Simulation summary

## Sc2InN3 in P-3m1
r²SCAN results
density ρ: 5.752 g cm⁻³
average nearest-neighbor distance ⟨d_NN⟩: 2.266 Å

## monoclinic ordered Si0.5Ge0.5 in Cm
r²SCAN results
density ρ: 3.921 g cm⁻³
average nearest-neighbor distance ⟨d_NN⟩: 2.378 Å
a-axis length: 7.845 Å
b-axis lattice constant: 7.842 Å
cell parameter along the c axis: 6.791 Å
lattice angle β of the conventional cell: 125.3 degrees

## tetragonal indium gallium yttrium nitride In2GaYN4 in I-4
GGA-PBEsol results
density ρ: 6.191 g cm⁻³
average nearest-neighbor distance ⟨d_NN⟩: 2.053 Å
a-axis length: 4.914 Å
cell parameter along the c axis: 9.868 Å
avg. NN distance at the Y site (4 neighbors): 2.224 Å

## trigonal ordered Mg0.5Cd0.5S in P3m1
GGA-PBE results
density ρ: 3.409 g cm⁻³
average nearest-neighbor distance ⟨d_NN⟩: 2.493 Å
a-axis length: 4.118 Å
cell parameter along the c axis: 6.662 Å
avg. NN distance at the S site (4 neighbors): 2.515 Å

## tetragonal intermetallic MnFeCo3Pt3 in P4mm
GGA-PBEsol results
density ρ: 14.38 g cm⁻³
average nearest-neighbor distance ⟨d_NN⟩: 2.516 Å
a-axis length: 3.746 Å
cell parameter along the c axis: 7.183 Å
avg. NN distance at the Pt site (12 neighbors): 2.671 Å

## 1T-WTe2 in P-3m1
rVV10 results
density ρ: 9.074 g cm⁻³
average nearest-neighbor distance ⟨d_NN⟩: 2.780 Å
a-axis length: 3.591 Å
cell parameter along the c axis: 7.194 Å
closest interatomic contact involving tungsten: 2.780 Å
expt.: WTe2 (Pmn21): density = 9.43 g/cm³

## In2AlAs3 in I-4m2
GGA-PBE results
density ρ: 4.863 g cm⁻³
average nearest-neighbor distance ⟨d_NN⟩: 2.586 Å
a-axis length: 4.263 Å
cell parameter along the c axis: 18.09 Å
avg. NN distance at the As site (4 neighbors): 2.613 Å

## antiperovskite GaFe3C, alternating spin-up and spin-down (111) planes
GGA-PBEsol results
density ρ: 8.023 g cm⁻³
average nearest-neighbor distance ⟨d_NN⟩: 2.012 Å

## rhombohedral intermetallic Ca4Li2PbBi in R-3m
GGA-PBE results
density ρ: 4.221 g cm⁻³
average nearest-neighbor distance ⟨d_NN⟩: 3.309 Å
a-axis length: 5.478 Å
cell parameter along the c axis: 26.81 Å
avg. NN distance at the Li site (14 neighbors): 3.576 Å

## orthorhombic PbK2SiO4 in Pmmm
PBE+D3(BJ) results
density ρ: 5.202 g cm⁻³
average nearest-neighbor distance ⟨d_NN⟩: 2.115 Å
a-axis length: 2.812 Å
b-axis lattice constant: 4.360 Å
cell parameter along the c axis: 9.827 Å
avg. NN distance at the K site (4 neighbors): 2.579 Å

## cubic magnesium oxide MgO2 in Pa-3, ε_biax = -0.5% in the (110) plane
LDA results
density ρ: 3.454 g cm⁻³
average nearest-neighbor distance ⟨d_NN⟩: 1.664 Å
shortest bond length from O to its first coordination sphere: 1.474 Å
first-shell O bond distance (max.): 1.474 Å
relative change in the (110) interplanar spacing: 0.350 %
expt.: unstrained MgO2 (Pa-3): density = 3.3 g/cm³

## BaPbW2O8 in I-4
GGA-PBEsol results
density ρ: 7.388 g cm⁻³
average nearest-neighbor distance ⟨d_NN⟩: 1.941 Å
a-axis length: 5.556 Å
cell parameter along the c axis: 12.23 Å
avg. NN distance at the Pb site (8 neighbors): 2.648 Å

## cubic Na3AsSe3 in P213, ε_biax = +2.4% in the (001) plane
GGA-PBEsol results
density ρ: 3.599 g cm⁻³
average nearest-neighbor distance ⟨d_NN⟩: 2.651 Å
shortest bond length from Se to its first coordination sphere: 2.417 Å
first-shell Se bond distance (max.): 2.421 Å
relative change in the (001) interplanar spacing: -1.875 %

## trigonal AlGaAsSb in P3m1
LDA results
density ρ: 4.847 g cm⁻³
average nearest-neighbor distance ⟨d_NN⟩: 2.489 Å
a-axis length: 4.128 Å
cell parameter along the c axis: 6.813 Å
avg. NN distance at the As site (4 neighbors): 2.482 Å

## BaAl2SnO6 in P4/mmm
GGA-PBEsol results
density ρ: 6.278 g cm⁻³
average nearest-neighbor distance ⟨d_NN⟩: 2.012 Å
a-axis length: 3.809 Å
cell parameter along the c axis: 7.400 Å
avg. NN distance at the Sn site (12 neighbors): 2.564 Å

## hexagonal tantalum arsenide TaAs in P63/mmc
GGA-PBEsol results
density ρ: 12.51 g cm⁻³
average nearest-neighbor distance ⟨d_NN⟩: 2.609 Å
a-axis length: 3.340 Å
cell parameter along the c axis: 7.030 Å
closest interatomic contact involving tantalum: 2.609 Å

## γ′-Ni3Al
GGA-PBEsol results
density ρ: 7.732 g cm⁻³
average nearest-neighbor distance ⟨d_NN⟩: 2.489 Å
a-axis length: 3.520 Å
avg. NN distance at the Al site (12 neighbors): 2.489 Å
expt.: density = 7.5 g/cm³, a = 3.56 Å

## trigonal Pb3Si3C2 in P3m1
GGA-PBEsol results
density ρ: 8.075 g cm⁻³
average nearest-neighbor distance ⟨d_NN⟩: 2.249 Å
a-axis length: 3.170 Å
cell parameter along the c axis: 17.25 Å
mean distance between the Pb site and its first-shell neighbors: 3.007 Å

## cubic ordered Ga0.75Al0.25N in P-43m, ε_biax = +2% in the (110) plane
LDA results
density ρ: 5.409 g cm⁻³
average nearest-neighbor distance ⟨d_NN⟩: 1.916 Å
shortest bond length from Ga to its first coordination sphere: 1.942 Å
first-shell Ga bond distance (max.): 1.961 Å
relative change in the (110) interplanar spacing: -1.034 %

## tetragonal lanthanum lutetium aluminum oxide LaLuAl2O6 in I-42m
r²SCAN results
density ρ: 7.411 g cm⁻³
average nearest-neighbor distance ⟨d_NN⟩: 1.991 Å
a-axis length: 5.254 Å
cell parameter along the c axis: 7.529 Å
avg. NN distance at the Lu site (12 neighbors): 2.644 Å

## cubic indium iron oxide InFeO3 in Pm-3m
GGA-PBEsol results
density ρ: 6.973 g cm⁻³
average nearest-neighbor distance ⟨d_NN⟩: 2.022 Å
a-axis length: 3.734 Å
avg. NN distance at the In site (12 neighbors): 2.640 Å

## CoPdO2 delafossite
GGA-PBEsol results
density ρ: 8.133 g cm⁻³
average nearest-neighbor distance ⟨d_NN⟩: 1.909 Å
a-axis length: 2.814 Å
avg. NN distance at the Pd site (2 neighbors): 1.983 Å
expt.: a = 2.83, c = 17.745 Å (3R delafossite, powder X-ray diffraction)

## tetragonal calcium titanium tin oxide Ca2TiSnO6 in P4/mmm
GGA-PBEsol results
density ρ: 4.665 g cm⁻³
average nearest-neighbor distance ⟨d_NN⟩: 2.106 Å
a-axis length: 5.559 Å
cell parameter along the c axis: 3.948 Å
avg. NN distance at the Ca site (12 neighbors): 2.784 Å

## TiTaSi in Ima2
r²SCAN results
density ρ: 9.070 g cm⁻³
average nearest-neighbor distance ⟨d_NN⟩: 2.580 Å
a-axis length: 4.993 Å
b-axis lattice constant: 6.144 Å
cell parameter along the c axis: 6.133 Å
avg. NN distance at the Ti site (15 neighbors): 2.993 Å

## monoclinic indium gallium aluminum antimonide InGaAlSb3 in Cm
r²SCAN results
density ρ: 5.136 g cm⁻³
average nearest-neighbor distance ⟨d_NN⟩: 2.689 Å
a-axis length: 14.74 Å
b-axis lattice constant: 4.446 Å
cell parameter along the c axis: 6.292 Å
lattice angle β of the conventional cell: 115.2 degrees

## rhombohedral SnMg2GeO6 in R3
LDA results
density ρ: 5.455 g cm⁻³
average nearest-neighbor distance ⟨d_NN⟩: 1.941 Å
a-axis length: 5.087 Å
cell parameter along the c axis: 13.69 Å
mean distance between the Mg site and its first-shell neighbors: 2.059 Å

## monoclinic TiSiN2O in Cm
GGA-PBE results
density ρ: 2.973 g cm⁻³
average nearest-neighbor distance ⟨d_NN⟩: 1.736 Å
a-axis length: 5.374 Å
b-axis lattice constant: 9.644 Å
cell parameter along the c axis: 5.245 Å
lattice angle β of the conventional cell: 99.60 degrees

## MgHgZn3S5 in R3m
LDA results
density ρ: 4.725 g cm⁻³
average nearest-neighbor distance ⟨d_NN⟩: 2.329 Å
a-axis length: 3.850 Å
cell parameter along the c axis: 47.76 Å
avg. NN distance at the Hg site (4 neighbors): 2.485 Å

## trigonal chromium titanium niobium nitride CrTiNbN3 in P-3m1, ordering with P-3m1 symmetry, 0% of pairs unlike
GGA-PBEsol results
density ρ: 6.903 g cm⁻³
average nearest-neighbor distance ⟨d_NN⟩: 2.096 Å
a-axis length: 3.008 Å
cell parameter along the c axis: 14.42 Å

## rhombohedral ordered In0.2Sc0.8N in R3m
GGA-PBE results
density ρ: 4.056 g cm⁻³
average nearest-neighbor distance ⟨d_NN⟩: 2.118 Å
a-axis length: 3.489 Å
cell parameter along the c axis: 42.48 Å
avg. NN distance at the Sc site (4 neighbors): 2.122 Å

## tetragonal ordered AuGa1.5Al1.5 in P-4m2
GGA-PBEsol results
density ρ: 8.455 g cm⁻³
average nearest-neighbor distance ⟨d_NN⟩: 2.827 Å
a-axis length: 3.998 Å
cell parameter along the c axis: 8.406 Å
avg. NN distance at the Au site (12 neighbors): 2.876 Å

## tetragonal ordered AgCd0.5Mg0.5 in P4/mmm
GGA-PBE results
density ρ: 7.710 g cm⁻³
average nearest-neighbor distance ⟨d_NN⟩: 2.917 Å
a-axis length: 4.597 Å
cell parameter along the c axis: 3.592 Å
avg. NN distance at the Mg site (12 neighbors): 3.028 Å